First-principles data

At the r2SCANh level, SrBi₂ZrO₆ (space group R3) (at 4 GPa) shows a theoretical band gap E_g of 4.1 eV.
At the HSE level, Al3BP4 (space group Amm2) (on the lattice of Ga3BP4) shows a theoretical band gap E_g of 1.7 eV.
According to HSE, Ba2Cu3 (space group R-3m) has a theoretical band gap E_g of 0.0 eV.
According to HSE, MoRu4Co (space group R3) (+1.6% biaxial strain in the (0001) plane) has a theoretical band gap E_g of 0.0 eV.
According to HSE12, ordered Pd₄Te₀.₅S₀.₅ (space group P4̄) has a theoretical band gap E_g of 0.0 eV.
At the BEEF-vdW level, Cd₂Zn₂SeTe₃ (space group P3m1) (remark: doubtful: the gap is so narrow that the bands may be crossed or inverted) shows a theoretical band gap E_g of 0.1 eV.
According to DFT-LDA, GeTa₂C₂Sn (space group I4̄m2) has a theoretical band gap E_g of 0.0 eV.
At the GGA-PBEsol level, In7N2P4As (space group R3m) shows a theoretical band gap E_g of 0.0 eV.
According to HSE03, Rh₂Cu₃ (space group R3̄m) (ε_biax = +1% in the (0001) plane) has a theoretical band gap E_g of 0.0 eV.
According to HSE, NbWO₄ (space group P4̄2₁m) has a theoretical band gap E_g of 0.0 eV.
According to GGA-PBEsol, NbTi₂Mo (space group Fm3̄m) has a theoretical band gap E_g of 0.0 eV.
At the HSE level, ScCu₂Zn (space group Fm3̄m) shows a theoretical band gap E_g of 0.0 eV.
At the HSE level, ordered YTe₀.₅Se₁.₅ (space group P4̄m2) shows a theoretical band gap E_g of 0.0 eV.
According to HSE, SrZn₂F₆ (space group P3̄1m) (+2% uniaxial deformation along [11̄00]) has a theoretical band gap E_g of 7.1 eV.
According to DFT-LDA, NaLiCu₂Br₄ (space group I222) has a theoretical band gap E_g of 2.1 eV.
According to HLE17, Sb4SeTe5 (space group C2/m) has a theoretical band gap E_g of 0.4 eV.
According to HSE, Rb₂LiIrI₅Br (space group Cm) has a theoretical band gap E_g of 2.7 eV.
According to r²SCAN, Ta₂WTiC₄ (space group Amm2) has a theoretical band gap E_g of 0.0 eV.
At the HSE level, Fr₂Na₃Br₅ (space group C2/m) shows a theoretical band gap E_g of 4.9 eV.
According to r²SCAN, In2TeS (space group Pmn21) (remark: doubtful: it relaxed to a cell whose proportions differ from the given one's by over 8%) has a theoretical band gap E_g of 1.5 eV.
According to HSE, RhPS (space group P2₁3) has a theoretical band gap E_g of 2.2 eV.
At the r²SCAN level, Mn (space group R3̄m) (at 10 GPa) shows a theoretical band gap E_g of 0.0 eV. When Mn (β, P4132) at ambient pressure is measured, the band gap is 0 eV (metallic, no gap).
At the evGW0@r2SCAN level, Ag₂TiS₃ (space group Cmc2₁) shows a theoretical band gap E_g of 1.6 eV.
According to PBE0, Cd₂Sn₂As₂BiSb (space group C2) (+2.4% strain along [100], no Poisson relaxation) has a theoretical band gap E_g of 0.5 eV.
According to GW (G₀W₀@r2SCAN), Rb₂La₂SSe₃ (space group P3m1) (using the Cs₂La₂SSe₃ cell parameters) has a theoretical band gap E_g of 3.6 eV.
At the HSE level, YInSc₂Ga₂N₆ (space group Cm) shows a theoretical band gap E_g of 2.7 eV.
At the r²SCAN level, GaAl₂N₃ (space group P3̄m1) (at 4 GPa) shows a theoretical band gap E_g of 3.7 eV. In the lab, GaAl2N3 (alloy, P63mc) shows a band gap of 4.87 eV (film, optical transmittance and reflectance).
At the HSE level, Sc₃Ru₂Ga (space group P4/mmm) shows a theoretical band gap E_g of 0.0 eV.
At the DD-r2SCANH level, SrSnS₂ (space group R3̄m) (using the SrPbS₂ cell parameters) shows a theoretical band gap E_g of 2.2 eV.
At the r²SCAN level, MgIr₂Ga (space group P4/mmm) (ε_biax = -0.75% in the (100) plane) shows a theoretical band gap E_g of 0.0 eV.
According to r²SCAN, Ge₃C (space group Imm2) has a theoretical band gap E_g of 0.0 eV.
At the HISS level, HfIr₃ (space group Pm3̄m) (strained +2.25% in shear between [001] and [110]) shows a theoretical band gap E_g of 0.0 eV.